Within HSE06 hybrid DFT, In4O9Sc2 (P-3c1) is found to have a calculated electronic band gap of 4.06 eV.

Ag8Hg3MnGe4O16 (Imm2) was studied in HSEsol, where its calculated electronic band gap equals 0.60 eV.

Within DD-r2SCANH with spin-orbit coupling, SSe4Zn5 (I-4) is found to have a calculated electronic band gap of 2.95 eV. In the lab, ZnS0.2Se0.8 (P63mc) shows a band gap of 2.84 eV (nanostructure, UV-vis absorption edge).

As2CaNi2 (I4/mmm) was studied in r2SCAN meta-GGA, where its calculated electronic band gap equals 0.00 eV. In the lab, it shows a band gap of 0 eV (a metal, no gap).